First-principles data

crystal  space group  case  measured  method  remark  highest Γ-point phonon frequency [cm^-1]
Ti2Sn  P63/mmc  +3% biaxial strain in the (0001) plane, other dimensions held  -  r2SCAN  without LO-TO splitting  281
rhombohedral BaTiO3  R3m  +1.6% biaxial strain in the (11-20) plane  unstrained BaTiO3 (R3m): highest zone-centre phonon 522 cm⁻¹ (single crystal, Raman scattering)  r2SCAN  without LO-TO splitting  561
AgKC2  P4/mmm, no. 123  biaxial ε∥ = -0.75%, (110) plane  unstrained AgKC2 (P4/mmm): highest zone-centre phonon 1963 cm⁻¹ (Raman)  LDA  without LO-TO splitting  2035
zircon-type LuAsO4  -  under 6 GPa pressure  LuAsO4 (I41/amd) at ambient pressure: highest zone-centre phonon 905 cm⁻¹ (polarised Raman)  r2SCAN  without LO-TO splitting  931
TiRuRhGe  F-43m  on the lattice of MnRuRhGe  -  MACE-MPA-0 (machine-learned potential)  without LO-TO splitting  228
AlLaSeS  Pm, no. 6  biaxial ε∥ = -1.6%, (001) plane  -  r2SCAN  without LO-TO splitting  330
TiP  Fm-3m, no. 225  at the lattice parameters of AlP  -  PBEsol  without LO-TO splitting  321
epsilon-Co3N  -  -  -  PBEsol  without LO-TO splitting  592
Ga4As3Bi  Amm2, no. 38  -  -  r2SCAN  without LO-TO splitting  256
InNaO2  P63/mmc, no. 194  -  -  r2SCAN  without LO-TO splitting  532
NbScSrBaO6  Cm, no. 8  -  -  MACE-MPA-0+D3(BJ) (machine-learned potential)  without LO-TO splitting  783
TiHfO6  Pm, no. 6  -  -  rVV10  without LO-TO splitting  918